Calculations on a neutral Al-on-As antisite in zinc-blende AlAs (space group F-43m) (32-atom cell) with optB88-vdW yield a largest spin moment on one atom of 0.540 μB.
With HSE, we obtain for Ti2AlGaO6 (space group R3) a largest spin moment on one atom of 0.708 μB.
Calculations on HgMnTe2 (space group P-4m2) with GGA-PBE yield a largest spin moment on one atom of 4.084 μB.
With PBE+D3(BJ), we obtain for TiRhCl6 (space group C2) a largest spin moment on one atom of 0.416 μB.
Calculations on a fluorine dopant on an oxygen site in anti-CdCl2-type Cs₂O (under +2% of biaxial strain in the (0001) plane, 8.33% F) with HSE yield a largest spin moment on one atom of 0.003 μB.
With r²SCAN, we obtain for a molybdenum dopant on a niobium site in tetragonal MgTaNbO₆ (space group #113) (1 in 4) (remark: doubtful: differences from other cells or methods may come from unequal k-meshes, smearings or other settings) a largest spin moment on one atom of 0.523 μB.
Calculations on a neutral Si vacancy (next to 3 Ge and 1 Si) in GeSi3 (space group R3m) (under +1% of biaxial strain in the (0001) plane ({111} on the underlying cubic axes), 52-atom cell) with HSE03 yield a largest spin moment on one atom of 0.176 μB.
With WC, we obtain for rhombohedral CrSiTe₃ (space group #148) a largest spin moment on one atom of 2.849 μB. In the lab, CrSiTe3 (R-3) shows an ordered moment of 2.8 μB (rhombohedral van der Waals layered, single crystal, for Cr, 2 K, isothermal magnetization).
Calculations on ReAg2Cl6 (space group R-3) with rev-vdW-DF2 yield a largest spin moment on one atom of 2.260 μB.
Calculations on tetragonal RuFe₂Ni (space group #123) with GGA-PBE yield a largest spin moment on one atom of 2.253 μB.
With PW91, we obtain for C15b ZrNi₅ a largest spin moment on one atom of 0.104 μB.
Calculations on a 2D slab of trigonal MnI₂ (space group #164) (2 layers) with rev-vdW-DF2 (remark: not the ground state) yield a largest spin moment on one atom of 4.340 μB.